Ti2GaC (R3m, rhombohedral) by SevenNet-l3i5 (machine-learned potential) → ΔEf -0.78 eV/atom
MgHgGe2P4 (I-4, tetragonal), under uniaxial strain of +1.2% in the [001] direction by PBEsol+D3 → hole effective mass (harmonic mean over directions) 0.290 m_0, elastic strain energy 0.500 meV/atom, uniaxial normal stress (compression negative) 0.648 GPa
SbAs5S3Se6 (Cm, monoclinic), under uniaxial strain of -3% in the [100] direction by HSEsol → computed minimum vertical band gap 0.849 eV
InAuAs2 (C2/m, monoclinic) by DFT-PBEsol → mean atomic volume 21.6 Å3/atom
FeSiO3 (Pmma, orthorhombic) by vdW-DF-C09 → density of states within about 0.2 eV of the Fermi energy 0.445 states/eV per atom, spin polarization near EF -95.33 %, largest atomic spin magnetic moment 3.591 μ_B
VNi5 (F-43m, cubic) by DFT-PBEsol → mean atomic volume 11.0 Å3/atom
C6BrI2N3O6 (C2, monoclinic) by DFT (LDA) → computed band gap Eg 1.68 eV
BeZnGe2N4 (Aem2, orthorhombic) by hybrid DFT (HSE06) → computed band gap Eg 3.49 eV
BaSi7P10 (P1, triclinic), -0.8% equibiaxial strain in (001) by hybrid DFT (HSE06) → computed minimum vertical band gap 1.479 eV, elastic strain energy 1.215 meV/atom, average in-plane normal stress (+ tensile, − compressive) -1.187 GPa
Tl-2212 (Ba2CaCu2Tl2O8), under 12 GPa by DFT (r2SCAN) → mean atomic volume 13.4 Å3/atom [experiment: Ba2CaCu2Tl2O8 (I4/mmm) at ambient pressure: volume = 14.52 Å³/atom (diffraction)]
Rb2CsNbO4 (Ama2, orthorhombic) by DFT (LDA) (remark: doubtful: it includes the strain energy of another functional's geometry) → energy per atom referenced to the I-42m atomic arrangement 22.50 meV/atom
Dy2Si2O7 (C2/m, monoclinic) by DFT (r2SCAN) → ΔEf -3.50 eV/atom
A15 Ta3Au (Pm-3n), -1% biaxial strain in the (111) plane by DFT (r2SCAN) → mean atomic volume 17.6 Å3/atom [experiment: unstrained Ta3Au (Pm-3n): volume = 17.78 Å³/atom (diffraction)]
ScGa2 (P6/mmm) by DFT (LDA) → density of states within about 0.2 eV of the Fermi energy 0.374 states/eV per atom, average electron speed at the Fermi level 5.675 10⁵ m/s
CdTaNi2 (P4/mmm) by HSEsol → density of states within about 0.2 eV of the Fermi energy 0.262 states/eV per atom, average electron speed at the Fermi level 6.882 10⁵ m/s
InGa3Al2N6 (C222, orthorhombic), -3% biaxial strain in (001), no Poisson relaxation by evGW0@PBEsol → computed minimum vertical band gap 3.417 eV
C6H5NO2 (P-1, triclinic), under 0.5 GPa by M06-SX → computed minimum vertical band gap 4.855 eV
B3N2P (Fmm2, orthorhombic) by r²SCAN+D3(BJ) → longest P bond length in the first coordination shell 1.857 Å
YInPt2O7 (Imma, orthorhombic) by r²SCAN+rVV10 → mean atomic volume 11.6 Å3/atom
CS2 (Pa-3, cubic) by r²SCAN+rVV10 → electron band mass 2.04 m_0
Rb2MoOCl5 (I4mm) by DFT (LDA) (remark: doubtful: the gap is so narrow that the bands may be inverted) → hole effective mass (harmonic mean over directions) 2.178 m_0
Pd2In3 (P-3m1, trigonal), -2.4% equibiaxial strain in (0001) by DFT (r2SCAN) → density of states within about 0.2 eV of the Fermi energy 0.254 states/eV per atom, average in-plane normal stress (+ tensile, − compressive) -5.162 GPa
wolframite-type MgWO4 (P2/c, monoclinic), under uniaxial strain of -1% in the [010] direction by DFT (r2SCAN) → mean atomic volume 10.9 Å3/atom [experiment: unstrained MgWO4 (P2/c): volume = 11.00 Å³/atom (diffraction)]
EuSe2 (I4/mmm) by DFT-PBEsol → mean atomic volume 23.4 Å3/atom